DFT results

According to r²SCAN, Cs$_2$TiF$_6$ (Fm$\bar{3}$m, #225) has a magnetization M of 0.00 Bohr magnetons per atom. At the HSE06+D3 level, Tl$_2$AgCuF$_6$ (Fm$\bar{3}$m, #225) shows a theoretical band gap E$_g$ of 2.00 eV. At the GGA-PBE level, D019 Fe$_3$Ga shows a mean atomic volume of 12.1 Å3/atom. As measured, Fe3Ga (Pm-3m) has a volume of 12.67 Å³/atom (diffraction). According to r²SCAN, KPd$_4$F$_4$ (Cmmm, #65) has an enthalpy of formation of -1.13 eV/atom.